First-principles data

1. MgZnO<sub>2</sub> in Pmn2<sub>1</sub>: r²SCAN+D3(BJ) calculated minimum direct energy gap 2.369 eV [observed: MgZnO2 (alloy, P63mc): band gap 4.5 eV (film)]
2. fcc Ca in Fm-3m: LDA cell volume per atom 37.6 A^3/atom [observed: volume 43.63 Å³/atom (299 K, diffraction)]
3. MgZn<sub>3</sub>O<sub>4</sub> in P-43m, neutral Mg vacancy, pure-element reservoirs, 32-atom supercell: PET-OMat-S (machine-learned potential) ΔE<sub>f</sub> 7.83 eV
4. quartz (SiO<sub>2</sub>) in P3<sub>2</sub>21, (0001) surface plane, t<sub>film</sub> = 5.5 Å: PBEsol E<sub>vac</sub> − E<sub>CBM</sub> 4.86 eV [observed: SiO2 (amorphous): electron affinity 0.9 eV (300 K, approximate)]
5. ScSbO<sub>4</sub> in I-4, F substitutional on O, 6.25% F substitution: revPBE total spin moment m<sub>s</sub> of the cell 1 μ_B, maximum atom-resolved spin moment 0.308 μ_B
6. Hf<sub>3</sub>Zr<sub>2</sub>S<sub>5</sub>Te<sub>5</sub> in P3m1: SCAN density of states N(E) averaged over approximately E<sub>F</sub> ± 0.4 eV 0.208 states/eV per atom
7. theta-Al<sub>2</sub>O<sub>3</sub> in C2/m, (001) surface plane, t<sub>film</sub> = 10.9 Å: PBE (remark: doubtful: it includes the strain energy of another functional's geometry) γ<sub>surf</sub> 1.78 J/m2 [observed: Al2O3 (phase not stated): mean surface energy 0.905 J/m² (face)]
8. GaScO<sub>3</sub> in P3m1, 2D sheet, 4-layer stack: PBE+D3(BJ) cleaving energy 1.08 J/m2
9. Na2ClF in P4/mmm, (110) surface, 8.0 Å film: PBE γ<sub>surf</sub> 0.05 J/m2
10. beta-Ga<sub>2</sub>O<sub>3</sub>: PBEsol calculated band gap 2.21 eV [observed: band gap 4.8 eV (approximate)]
11. TaNb2HfC3 in R3m, (11-20) surface, 7.9 Å film: PBE electron work function 3.53 eV
12. ThCoSn in P-62m, Al substitutional on Sn, substitution level 1/9: PBEsol substitutional energy 0.10 eV